Formula, Space group, System, experimental value, Method, Remark, Result
ordered GaAs₀.₅Sb₀.₅, "Pmn2₁, no. 31", "silicon substituting for gallium (next to 1 As and 3 Sb), 1-in-16 replacement", "undoped GaAs0.5Sb0.5 (alloy, F-43m): band gap = 0.81 eV", HSE06, -, calculated largest spacing between adjacent energy levels near the Fermi level 0.600 eV; calculated energy gap between occupied and unoccupied states 0.000 eV
Pb2Sn2S3Se, P4mm, -, -, HISS, "doubtful: the cells may differ in a second way, such as a distortion that only some of them made, so their differences needn't come from the stated change", calculated largest spacing between adjacent energy levels near the Fermi level 0.297 eV
LuNaCs₂At₆, "Fm-3m, no. 225", -, -, HSE06, -, calculated largest spacing between adjacent energy levels near the Fermi level 3.361 eV; calculated energy gap between occupied and unoccupied states 3.361 eV
ordered Mg₀.₅Zn₀.₅S, "Pmc2₁, no. 26", -, -, Hartree-Fock, -, calculated largest spacing between adjacent energy levels near the Fermi level 10.56 eV; calculated energy gap between occupied and unoccupied states 10.56 eV
InGa3Al2As6, P1, "Ge substituting for As (site 6 of 6), 1 in 12", -, TASK, -, calculated largest spacing between adjacent energy levels near the Fermi level 1.105 eV; calculated energy gap between occupied and unoccupied states 0.000 eV
PtSnS₂Te₂, "Pm, no. 6", "selenium substituting for tellurium (next to 1 Pt and 2 Sn), 12.5% Se doping", -, HSE12, -, calculated largest spacing between adjacent energy levels near the Fermi level 0.979 eV; calculated energy gap between occupied and unoccupied states 0.979 eV
MoSr₂O₅, "C2/m, no. 12", "lead substituting for strontium (6-fold site), 1-in-8 replacement", -, PBEsol, -, calculated largest spacing between adjacent energy levels near the Fermi level 2.716 eV; calculated energy gap between occupied and unoccupied states 2.716 eV
Li2SiTeO6, R3, "Ta substituting for Te, 1 in 7", -, PBEsol, -, calculated largest spacing between adjacent energy levels near the Fermi level 3.360 eV; calculated energy gap between occupied and unoccupied states 0.107 eV
AuAgCs₂Cl₂Br₄, "I4/mmm, no. 139", -, -, vdW-DF-cx, -, calculated largest spacing between adjacent energy levels near the Fermi level 1.215 eV; calculated energy gap between occupied and unoccupied states 0.681 eV
beta-Ge₃N₄, "P6₃/m, no. 176", "copper substituting for germanium, 1-in-18 replacement", -, HSE06, -, calculated largest spacing between adjacent energy levels near the Fermi level 1.680 eV; total magnetic moment per cell 3 μB; maximum site-projected spin moment 0.864 μB; calculated energy gap between occupied and unoccupied states 0.932 eV
GaScMgS₄, "Imma, no. 74", "oxygen substituting for sulfur (next to 1 Ga, 1 Mg and 2 Sc), 1-in-16 replacement", -, r2SCAN, -, calculated largest spacing between adjacent energy levels near the Fermi level 0.816 eV; calculated energy gap between occupied and unoccupied states 0.816 eV
AlIn₃P₂Sb₂, "Fmm2, no. 42", "neutral antisite indium on the aluminum sublattice, 32-atom supercell", -, GW (G₀W₀@r2SCAN), -, calculated largest spacing between adjacent energy levels near the Fermi level 0.616 eV; calculated energy gap between occupied and unoccupied states 0.616 eV
PdK₂F₆, "P-3m1, no. 164", "neutral vacancy on the fluorine sublattice, 27-atom supercell", -, HSE06, -, calculated largest spacing between adjacent energy levels near the Fermi level 3.316 eV; calculated energy gap between occupied and unoccupied states 3.316 eV; total magnetic moment per cell 1 μB; maximum site-projected spin moment 0.580 μB
Sn₃O₄, "P2₁/c, no. 14", "copper substituting for tin (6-fold site), 1-in-12 replacement", "Sn3O4 (P21/c): band gap = 2.46 eV (powder, nanostructure, UV-vis diffuse reflectance)", r2SCAN, "doubtful: the moment doesn't fit the electron count, so bands are partly filled on this k-mesh", calculated largest spacing between adjacent energy levels near the Fermi level 1.192 eV; calculated energy gap between occupied and unoccupied states 0.000 eV
FeRbO₆I, "P312, no. 149", -, -, HSE06, -, calculated largest spacing between adjacent energy levels near the Fermi level 3.107 eV; calculated energy gap between occupied and unoccupied states 3.107 eV; maximum site-projected spin moment 1.883 μB
HP-clinoenstatite MgSiO₃, -, -, "MgSiO3 (enstatite, Pbca): band gap = 8.8 eV (300 K, normal-incidence specular reflectance)", AK13, -, calculated largest spacing between adjacent energy levels near the Fermi level 6.906 eV; calculated energy gap between occupied and unoccupied states 6.906 eV